Simulation summary

[r2SCAN+rVV10] ordered In0.75Ga0.25Bi (P-43m, No. 215): net moment = 0.00 μB/atom
[a test of r2SCAN+U's magnetic order (no splitting calculated)] Sr6BiFe(BO3)6 (R-3, No. 148) (remark: not an altermagnet): mean altermagnetic splitting in HSE06 = 0.000 eV
[r2SCAN+rVV10] Tm2GeTe4 (P2, No. 3): volume = 31.3 Å³/atom
[HSE06] Cs2K4CdP2Te (R-3m, No. 166): theoretical least direct gap = 1.67 eV, theoretical band gap with spin-orbit coupling = 1.61 eV
[r2SCAN+rVV10] Mo2SiO7 (P-1, No. 2): largest atomic moment = 0.41 μB, magnetisation = 0.00 T, lead of parallel spins over the best other order = -2 meV per magnetic atom
[r²SCAN] Co3Ir4Sb (P4/mmm): energy of formation = 0.08 eV/atom
[r2SCAN+rVV10] Cs8O(N3)3(SeO4)F (001) (P1, No. 1) (remark: perhaps lowered by a distortion): surface energy = 0.28 J/m2
[r2SCAN+rVV10] HfMo2O8 (C2/c, No. 15): theoretical least direct gap = 3.09 eV
[r²SCAN] Fe5PdGa6 (011) (Immm, No. 71): surface energy = 1.46 J/m2
[r²SCAN] Fe3Sn6Sb (C2/m, No. 12) (remark: the magnetic order is undecided): net moment = 0.00 μB/atom
[r2SCAN+rVV10] Cs8HgTl4In6 (R-3), no spin: volume = 44.8 Å³/atom
[r2SCAN+U+rVV10] NiSn2O5 (Pm): energy of formation = -1.77 eV/atom
[r²SCAN] Zr10MoBi5 (I422, No. 97): theoretical band gap = 0.00 eV
[r²SCAN] ZrGe2N4 (R-3m, No. 166): density = 5.68 g/cm³, energy above competing phases = 104 meV/atom, cohesive energy = 5.26 eV/atom
[r²SCAN] Ca7Ni20H23 (Cmmm, No. 65): volume = 9.1 Å³/atom
[r²SCAN] Hf2Ti3C4 (C2/m, No. 12): volume = 12.3 Å³/atom
[r2SCAN with spin-orbit coupling] Tl2Sb4S (R-3m, No. 166): inversion energy by r2SCAN (negative if inverted) = -1.12 eV
[r²SCAN] Ti4Ni2C (Fd-3m, No. 227): bulk modulus = 184 GPa
[HSE06] NiFe2SiO6 (C2/m, No. 12): energy of formation = -2.04 eV/atom
[PBEsol+DMFT at 600 K with a fixed double counting, paramagnetic] CrFeAs (P-62m, No. 189), double counting: fixed, kelvin: 600: paramagnet's gap by DMFT = 0.0 eV, lasting local moment by DMFT = 3.70 μB, instantaneous local moment by DMFT = 3.9 μB; vs expt.: CrFeAs (P-62m): band gap = 0 eV (metallic, no gap)
[r2SCAN+U] Mn2MoO6 (P312, No. 149): theoretical least direct gap = 1.21 eV
[r2SCAN+rVV10] CsMn4AsTe3 (Amm2, No. 38): energy of formation = -0.69 eV/atom
[r2SCAN+rVV10] YNiTiS5 (R3, No. 146): energy of formation = -1.39 eV/atom
[r²SCAN] Be2AlGe2N5 (P21, No. 4): volume = 9.4 Å³/atom